DFT results

LAK run on wurtzite gallium nitride, uniaxial strain ε = +2.4% along [11̄00] finished: calculated direct gap Eg,dir = 2.560 eV [experiment: unstrained GaN (P63mc): band gap = 3.42 eV (direct)]
hybrid DFT (HSE06) run on Cs₂PtP₂ (Cmcm, orthorhombic) finished: calculated direct gap Eg,dir = 1.908 eV
DFT (r2SCAN) run on SrBi₂S₆ (P3̄1m, trigonal), uniaxial strain ε = +1% along [11̄00] finished: calculated direct gap Eg,dir = 0.324 eV
DD-r²SCANH run on In₂Br₄ICl (Cm, monoclinic) finished: calculated direct gap Eg,dir = 4.614 eV
RS-DDH run on GeSiC₂ (P4̄m2, tetragonal), +3% (001) biaxial strain finished: calculated direct gap Eg,dir = 2.533 eV
hybrid DFT (HSE06) run on LiHfIrGe (F4̄3m, cubic), +4.5% shear deformation between [001] and [110] finished: calculated direct gap Eg,dir = 2.051 eV
BLYP run on ZnO2 (Pa-3) finished: calculated direct gap Eg,dir = 2.277 eV
r²SCAN+D3(BJ) run on Ba2SrV2O8 (R-3m) finished: calculated direct gap Eg,dir = 4.365 eV
hybrid DFT (HSE06) run on strontium hexafluoroplumbate (R3̄, rhombohedral), in the unit cell of BaPbF₆ finished: calculated direct gap Eg,dir = 5.200 eV
PBEsol+U run on CuPS₃ (P4₂/mnm, tetragonal), uniaxially strained by +3.6% along [001], zero transverse strain finished: calculated direct gap Eg,dir = 1.562 eV [experiment: unstrained CuPS3 (P42/mnm): band gap = 2.2 eV (298 K, UV-vis diffuse reflectance)]
hybrid DFT (HSE06) run on Mg₃SrO₄ (Cmmm, orthorhombic) finished: calculated direct gap Eg,dir = 4.866 eV
DFT-PBEsol run on HP3-silicon disulfide, (100) biaxial strain, ε∥ = +1.6%, ε⊥ = 0 finished: calculated direct gap Eg,dir = 3.169 eV
LMBJ run on chalcopyrite cadmium tin phosphide finished: calculated direct gap Eg,dir = 1.169 eV [experiment: band gap = 1.17 eV (chalcopyrite, direct, lowest interband transition A)]
evGW@r²SCAN run on cadmoselite (cadmium selenide), uniaxial strain ε = -1% along [11̄00] finished: calculated direct gap Eg,dir = 1.625 eV [experiment: unstrained CdSe (P63mc): band gap = 1.8 eV (0 K)]
hybrid DFT (HSE06) run on CaCsSCl (R3m, rhombohedral), in the unit cell of CaTlSCl finished: calculated direct gap Eg,dir = 4.325 eV
DFT-PBEsol run on In2GaAlP3Sb (Cm) finished: calculated direct gap Eg,dir = 0.243 eV